[DFT (PBEsol)] orthorhombic InSc2N3 (Immm, no. 71): lattice parameter along the a axis = 3.220 Å, b = 4.539 Å, unit-cell edge length c = 9.579 Å, density = 5.853 g cm⁻³, mean nearest-neighbour (NN) spacing = 2.225 Å, minimum atomic pair distance r_min = 2.203 Å
[DFT (PBEsol)] CsLi2Cl3 (Cmcm), Mn substituting for Li, 1 in 8: lattice parameter along the a axis = 9.471 Å, b = 11.86 Å, unit-cell edge length c = 5.723 Å, avg. dopant–NN distance (4 neighbors) = 2.520 Å, per-atom volume change ΔV/V_0 = 2.437 %
[DFT (PBEsol)] cubic mercury telluride (F-43m, no. 216): lattice parameter along the a axis = 6.510 Å, density = 7.900 g cm⁻³, mean nearest-neighbour (NN) spacing = 2.819 Å, minimum atomic pair distance r_min = 2.819 Å [measured: a = 6.462 Å (zincblende, 298 K), density 8.0855 g/cm³ (sphalerite, 298 K, X-ray density)]
[DFT (PBEsol)] Al2NP (P3m1): lattice parameter along the a axis = 3.455 Å, unit-cell edge length c = 5.780 Å, density = 2.749 g cm⁻³, mean nearest-neighbour (NN) spacing = 2.024 Å, minimum atomic pair distance r_min = 1.898 Å
[DFT (PBEsol)] Ta2AsP, thin film exposing the (11-20) face, thickness t ≈ 10 Å: lattice parameter along the a axis = 5.757 Å, b = 6.780 Å, mean nearest-neighbour (NN) spacing = 2.503 Å, thickness d from the bottommost to the topmost atom = 8.813 Å
[DFT (PBE)] NiAs-type CrTe (P63/mmc): lattice parameter along the a axis = 4.117 Å, unit-cell edge length c = 6.262 Å, density = 6.490 g cm⁻³, mean nearest-neighbour (NN) spacing = 2.846 Å, minimum atomic pair distance r_min = 2.846 Å [measured: a = 4.005, c = 6.242 Å (B8_1)]
[DFT (PBEsol)] orthorhombic Y2Se2HI (Pmm2, no. 25): lattice parameter along the a axis = 3.762 Å, b = 3.873 Å, unit-cell edge length c = 9.579 Å
[rev-vdW-DF2] rhombohedral germanium selenide (R3m, no. 160): lattice parameter along the a axis = 3.962 Å, unit-cell edge length c = 10.19 Å, density = 5.451 g cm⁻³, mean nearest-neighbour (NN) spacing = 2.676 Å, average layer-to-layer distance = 3.397 Å [measured: c = 10.01 Å (powder XRD); GeSe (orthorhombic, Pnma): density 5.6 g/cm³ (298 K)]
[r²SCAN+D3(BJ)] trigonal WMoS4 (P-3m1, no. 164): lattice parameter along the a axis = 3.168 Å, unit-cell edge length c = 24.76 Å
[DFT (PBEsol)] monoclinic InGaO3 (C2/m), Zn substituting for Ga, 12.5% Zn: lattice parameter along the a axis = 13.04 Å, b = 3.243 Å, unit-cell edge length c = 6.006 Å, avg. dopant–NN distance (4 neighbors) = 1.932 Å, per-atom volume change ΔV/V_0 = 0.560 %
[DFT (LDA)] rutile titanium dioxide (P42/mnm, no. 136): lattice parameter along the a axis = 4.548 Å, unit-cell edge length c = 2.917 Å, density = 4.396 g cm⁻³, mean nearest-neighbour (NN) spacing = 1.928 Å, minimum atomic pair distance r_min = 1.928 Å [measured: a = 4.594, c = 2.958 Å (rutile, 298 K), density 4260 kg/m³ (rutile, 298 K)]
[DFT (PBE)] CdInAlO4 (R3m): lattice parameter along the a axis = 3.355 Å, unit-cell edge length c = 27.24 Å, density = 5.970 g cm⁻³, mean nearest-neighbour (NN) spacing = 2.017 Å, minimum atomic pair distance r_min = 1.859 Å
[DFT (r2SCAN)] HfWO5 (Pm): lattice parameter along the a axis = 3.882 Å, b = 3.780 Å, unit-cell edge length c = 6.530 Å
[DFT (r2SCAN)] hexagonal actinium nitride (P63mc, no. 186), nitrogen-site silicon (Si_{N}), x_Si = 16.7%: lattice parameter along the a axis = 4.369 Å, unit-cell edge length c = 6.535 Å, avg. dopant–NN distance (4 neighbors) = 3.009 Å, per-atom volume change ΔV/V_0 = 8.214 %
[DFT (PBEsol)] orthorhombic Al5P3As2 (Imm2, no. 44): lattice parameter along the a axis = 3.932 Å, b = 19.65 Å, unit-cell edge length c = 5.554 Å, density = 2.923 g cm⁻³, mean nearest-neighbour (NN) spacing = 2.389 Å, minimum atomic pair distance r_min = 2.373 Å
[DFT (PBE)] cubic Hf4CN3 (Pm-3m, no. 221): lattice parameter along the a axis = 4.573 Å
[DFT (PBE)] tetragonal zinc thiochromite (I41/amd, no. 141), sulfur-site antimony (Sb_{S}), on 1 of 16 sublattice sites: lattice parameter along the a axis = 7.145 Å, unit-cell edge length c = 10.09 Å, avg. dopant–NN distance (4 neighbors) = 2.617 Å, per-atom volume change ΔV/V_0 = 1.952 %
[DFT (PBEsol)] Pt2Si (I4/mmm), Fe substituting for Pt, 1 in 16: lattice parameter along the a axis = 3.994 Å, unit-cell edge length c = 5.647 Å, avg. dopant–NN distance (10 neighbors) = 2.627 Å, per-atom volume change ΔV/V_0 = -1.869 %
[DFT (PBEsol)] tetragonal InB2P2As (I-4m2, no. 119), phosphorus-site carbon (C_{P}), on 1 of 10 sublattice sites: lattice parameter along the a axis = 3.432 Å, unit-cell edge length c = 15.87 Å, avg. dopant–NN distance (2 neighbors) = 1.636 Å, per-atom volume change ΔV/V_0 = -3.470 %
[DFT (r2SCAN)] Chevrel-phase BaMo6S8: lattice parameter along the a axis = 9.367 Å, unit-cell edge length c = 11.85 Å [measured: a = 9.277, c = 11.793 Å (177 K, diffraction)]
[DFT (LDA)] W4Re3 (I4mm), Ta substituting for W (site 2 of 4), 25% Ta: lattice parameter along the a axis = 3.124 Å, unit-cell edge length c = 22.02 Å, avg. dopant–NN distance (8 neighbors) = 2.744 Å, per-atom volume change ΔV/V_0 = 1.410 %
[DFT (PBE)] Zn4S3Se (Amm2): lattice parameter along the a axis = 3.903 Å, b = 7.807 Å, unit-cell edge length c = 11.03 Å, density = 4.313 g cm⁻³, mean nearest-neighbour (NN) spacing = 2.372 Å, Zn–neighbour distance averaged over the 4 closest atoms = 2.390 Å
[DFT (PBEsol)] bismuth sulfide, two-dimensional (2D) nanosheet: lattice parameter along the a axis = 3.985 Å, thickness d from the bottommost to the topmost atom = 6.599 Å
[DFT (PBEsol)] rhombohedral Cu4Al3 (R-3m, no. 166): lattice parameter along the a axis = 2.676 Å, unit-cell edge length c = 44.81 Å
[DFT (PBEsol)] InPS4 (C2), Si substituting for P, under +0.75% of biaxial strain in the (100) plane, 1 in 5: lattice parameter along the a axis = 7.984 Å, b = 9.020 Å, unit-cell edge length c = 5.607 Å, avg. dopant–NN distance (4 neighbors) = 2.124 Å, per-atom volume change ΔV/V_0 = -0.417 %
[DFT (PBE)] tetragonal KNbO2S (P4mm, no. 99), potassium-site barium (Ba_{K}), on 1 of 6 sublattice sites: lattice parameter along the a axis = 3.867 Å, unit-cell edge length c = 6.321 Å, avg. dopant–NN distance (8 neighbors) = 2.946 Å, per-atom volume change ΔV/V_0 = -0.150 %
[DFT (PBEsol)] Si5C3Ge2 (Imm2): lattice parameter along the a axis = 3.262 Å, b = 17.13 Å, unit-cell edge length c = 4.948 Å
[PBE+D3(BJ)] trigonal HfZr2S5Se (P3m1, no. 156), selenium-site arsenic (As_{Se}), on 1 of 4 sublattice sites: lattice parameter along the a axis = 3.629 Å, avg. dopant–NN distance (3 neighbors) = 2.729 Å, per-atom volume change ΔV/V_0 = -0.668 %
[DFT (PBE)] monoclinic TaNbO5 (C2/m, no. 12): lattice parameter along the a axis = 8.926 Å, b = 6.737 Å, unit-cell edge length c = 8.607 Å
[DFT (PBEsol)] rhombohedral Ga3AlO6 (R3, no. 146), gallium-site tin (Sn_{Ga}) (site 2 of 3), on 1 of 12 sublattice sites: lattice parameter along the a axis = 5.005 Å, unit-cell edge length c = 13.42 Å, avg. dopant–NN distance (6 neighbors) = 2.129 Å, per-atom volume change ΔV/V_0 = 2.965 %
[DFT (PBEsol)] rhombohedral ScAgS2 (R3m, no. 160): lattice parameter along the a axis = 3.702 Å, unit-cell edge length c = 20.27 Å, density = 4.490 g cm⁻³, mean nearest-neighbour (NN) spacing = 2.480 Å, minimum atomic pair distance r_min = 2.388 Å
[DFT (r2SCAN)] rhombohedral B2NP (R3m, no. 160), boron-site gallium (Ga_{B}) (next to 1 N), on 1 of 26 sublattice sites: lattice parameter along the a axis = 2.936 Å, unit-cell edge length c = 14.55 Å, average distance from the dopant site to its nearest neighbor = 1.859 Å, per-atom volume change ΔV/V_0 = 2.896 %